Pt$_{3}$PdSe$_{4}$S$_{4}$ [#2] by DFT-PBEsol -> ΔE$_{f}$ -0.29 eV atom⁻¹
cadmium tin diphosphide (CdSnP$_{2}$) [#156] by DFT-PBEsol -> ΔE$_{f}$ -0.01 eV atom⁻¹ [measured: CdSnP2 (I-42d): formation enthalpy -89.8 kJ/mol]
Sn3GeSi2 [Imm2] by DFT-PBE -> ΔE$_{f}$ 0.13 eV atom⁻¹
orthorhombic magnesium germanium nitride [#33] by DFT-PBEsol -> ΔE$_{f}$ -0.71 eV atom⁻¹
Cs2Pd3S4 [Fmmm] by DFT (LDA) (remark: doubtful: it includes the strain energy of another functional's geometry) -> ΔE$_{f}$ -0.87 eV atom⁻¹
strontium cerium oxide (SrCeO$_{3}$) [#156] by DFT-PBE -> ΔE$_{f}$ -3.09 eV atom⁻¹ [measured: SrCeO3 (Pnma): formation enthalpy -1687 kJ/mol (298.15 K, solution calorimetry in HCl + KI)]
CsBa2 [P63/mmc] by DFT-PBE (remark: doubtful: it includes the strain energy of another functional's geometry) -> ΔE$_{f}$ 0.21 eV atom⁻¹
Cu$_{5}$Ni$_{2}$ [#12] by DFT-PBE -> ΔE$_{f}$ 0.01 eV atom⁻¹
Hf$_{2}$SiGeO$_{8}$ [#71] by DFT-PBEsol -> ΔE$_{f}$ -2.85 eV atom⁻¹
BiNi$_{4}$As$_{3}$P$_{4}$ [#1] by DFT-r2SCAN (remark: doubtful: it includes the strain energy of another functional's geometry) -> ΔE$_{f}$ -0.22 eV atom⁻¹
GeSb$_{2}$Se$_{4}$ [#160] by rev-vdW-DF2 -> ΔE$_{f}$ -0.25 eV atom⁻¹
RuZrSi$_{2}$ [#26] by DFT-PBEsol -> ΔE$_{f}$ -0.61 eV atom⁻¹
NiPdGeSi [#31] by DFT-PBE (remark: doubtful: it includes the strain energy of another functional's geometry) -> ΔE$_{f}$ -0.40 eV atom⁻¹
GeBi2SeTe3 [R3m], sheet, 1 layer by vdW-DF-C09 -> ΔE$_{f}$ -0.19 eV atom⁻¹
BiLa$_{4}$Sb [#107] by PET-MAD-S 1.6 (machine-learned potential) -> ΔE$_{f}$ -0.99 eV atom⁻¹
InGaAl6B4As12 [P1] by DFT-PBEsol (remark: doubtful: it includes the strain energy of another functional's geometry) -> ΔE$_{f}$ -0.09 eV atom⁻¹
NaCl-type lutetium monobismuthide by PET-OMat-S (machine-learned potential) -> ΔE$_{f}$ -0.69 eV atom⁻¹
In$_{3}$AlAs$_{4}$ [#215] by DFT-PBE -> ΔE$_{f}$ -0.30 eV atom⁻¹
BiSbSTe$_{2}$, 2D sheet by r2SCAN+rVV10 -> ΔE$_{f}$ -0.23 eV atom⁻¹
RuZrSi [#189] by MACE-MPA-0 (machine-learned potential) -> ΔE$_{f}$ -0.95 eV atom⁻¹
NbTaK$_{2}$O$_{6}$ [#107] by DFT (LDA) -> ΔE$_{f}$ -2.95 eV atom⁻¹
TaZrLi [#194] by r2SCAN+D3(BJ) -> ΔE$_{f}$ 0.39 eV atom⁻¹
Na$_{4}$SiGeO$_{6}$ [#8] by SevenNet-l3i5 (machine-learned potential) -> ΔE$_{f}$ -2.08 eV atom⁻¹
GaAl$_{2}$As$_{3}$ [#44] by DFT-PBE -> ΔE$_{f}$ -0.44 eV atom⁻¹